DFT results

Crystal	Space group	Case	experiment	Functional	Remark	Result
Sn3Ir2Rh	#38	spin-orbit: if heavy	-	the Boltzmann equation for a metal (on r2SCAN's electron-phonon coupling, with PBEsol's spin-orbit correction)	-	phonon-limited resistivity at 300 K in r2SCAN, with any correction for spin-orbit coupling 6.67 μΩ cm; phonon-limited resistivity at 300 K along the best direction 2.42 μΩ cm; ratio of the highest to the lowest resistivity by direction 26.34; mean free path of electrons at 300 K in r2SCAN, with any correction for spin-orbit coupling 23.8 nm; Drude lifetime of the electrons at 300 K in r2SCAN, with any correction for spin-orbit coupling 25.7 fs; resistivity at 300 K of a square wire 8 nm wide in r2SCAN, with any correction for spin-orbit coupling 4.4 μΩ cm
In2Cd2MgAs2Se2S	#44	-	-	DFT-r2SCAN	-	volume 27.4 Å³/atom
Ag9Ir13S24	P-31m	-	-	DFT-HSE06	-	net magnetic moment 0.00 μB/atom
MnGeO4	#13	-	-	DFT-r2SCAN	-	largest atomic moment 2.45 μB; magnetisation 0.00 T; lead of parallel spins over the best other order -6 meV per magnetic atom
AgSbTe2	R3m	temperature: 300	-	Boltzmann equation in r2SCAN+rVV10	-	mean width of the phonons, as a share of their frequency, in r2SCAN with dispersion forces at 300 K 11.7 %
Mo2O11P2	#42	-	Mo2O11P2 (Pnma): volume 13.79 Å³/atom (diffraction)	r2SCAN+U	-	volume 13.7 Å³/atom
GaSiAsSe	#187	-	-	PBEsol, with HSE06's band energies	-	weighted hole mobility, the mobility times the density-of-states mass to the power 3/2 100 cm²/(V s); hole mobility in the basal plane 150 cm²/(V s)
BeZn3Se4	#215	-	-	B3LYP	-	static dielectric constant 9.4
Ti5C4H	#12	-	-	r2SCAN with the coupling to phonons	-	Sommerfeld coefficient γ in r2SCAN, with any correction for spin-orbit coupling 8.18 mJ/(mol K²)
rock-salt GaAs	Fm-3m	-	GaAs (zincblende, F-43m): bulk modulus 75.3 GPa	DFT-r2SCAN	-	bulk modulus 83 GPa
PtK4Rb4	#87	-	-	DFT-r2SCAN	-	formation energy 0.04 eV/atom
TeO	#131	-	-	DFT-HSE06	-	calculated band gap 0.00 eV
BiSr2I	#227	temperature: 300	-	r2SCAN+rVV10	-	lattice thermal conductivity in its best direction at 300 K by the Boltzmann equation in r2SCAN 0.91 W/(m K); mean lattice thermal conductivity with one isotope of each element at 300 K by the Boltzmann equation in r2SCAN 0.91 W/(m K); share of the heat-carrying phonons' scattering that is by four-phonon collisions at 300 K by the Boltzmann equation in r2SCAN 11.8 %; free path beyond which half of the heat is carried at 300 K by the Boltzmann equation in r2SCAN 66.5 nm; lattice thermal conductivity along a at 300 K by the Boltzmann equation in r2SCAN 0.91 W/(m K); lattice thermal conductivity along b at 300 K by the Boltzmann equation in r2SCAN 0.91 W/(m K)
ordered Mg0.5Hg0.5Sb2	#22	-	-	DFT-HSE06	-	calculated band gap 0.49 eV
CAsOF7	P21/c	-	-	DFT-HSE06	-	calculated least direct gap 7.40 eV
ZnY4S3	#221	spin-orbit: if heavy	-	phonons alone in r2SCAN, at 300 K	-	phonon-limited resistivity at 300 K 51.98 μΩ cm; mean free path of electrons at 300 K in r2SCAN, with any correction for spin-orbit coupling 6.0 nm
Mo3TiSr4O12	#123	wavelength: 633, thickness: 10	-	DFT-r2SCAN	-	redness a* 8; yellowness b* 86; chroma C* 87; share of sunlight that a flat surface absorbs 52 %; transmittance of daylight through a film 10 nm thick 84 %; width of the hyperbolic range of photon energy 0.42 eV
TlF	#63	-	TlF (Pbcm): density 8.36 g/cm³ (293 K)	rev-vdW-DF2	-	density 8.04 g/cm³; energy above competing phases 11 meV/atom
SnMg2O4	#55	temperature: 300	-	DFT-HSE06	-	lattice thermal conductivity along c at 300 K by the Boltzmann equation in HSE06 12.08 W/(m K)
Sn3Ca	#221	-	volume 26.49 Å³/atom (diffraction)	DFT (LDA)	-	volume 24.9 Å³/atom
Al3Pd4Mg	#139	-	-	DFT-r2SCAN	-	formation energy -0.87 eV/atom
OF8S	#8	-	-	DFT-HSE06	-	calculated band gap 6.32 eV
Ir2B3	#194	-	-	DFT-r2SCAN	-	net magnetic moment 0.00 μB/atom
CrFe3Si4	Im-3m	-	-	r2SCAN+DMFT at 600 K with a fixed double counting	with mostly assumed scattering	paramagnet's power factor at 600 K by DMFT 0.0 μW/(cm K²); paramagnet's electronic thermal conductivity at 600 K by DMFT 41.5 W/(m K)
LuCuCdZnTe4	R3m	-	-	r2SCAN+rVV10	-	volume 29.0 Å³/atom
Be2Si3CN4	#115	-	-	r2SCAN with the gap of HSE06, with independent particles	-	highest principal long-wave refractive index 2.14; energy of the single oscillator that stands for its dispersion 10.4 eV
Sc3P2S	#194	-	-	DFT-r2SCAN	-	net magnetic moment 0.00 μB/atom
AuAg2Ge2Si3P6	#121	(100)-oriented surface	-	DFT-r2SCAN	may be polar	surface energy 0.98 J/m2
Ba3Bi4	Fdd2	-	-	r2SCAN+rVV10	-	calculated band gap 0.29 eV
Tc2Cr3C4	#160	(10-11)-oriented surface, spin-restricted	-	DFT-r2SCAN	-	surface energy 2.95 J/m2
MoPb3O6	#11	-	-	DFT-HSE06	-	calculated least direct gap 3.60 eV; density 7.17 g/cm³; energy above competing phases 12 meV/atom
ScY2Na3S6	#12	-	-	DFT-r2SCAN	-	volume 21.8 Å³/atom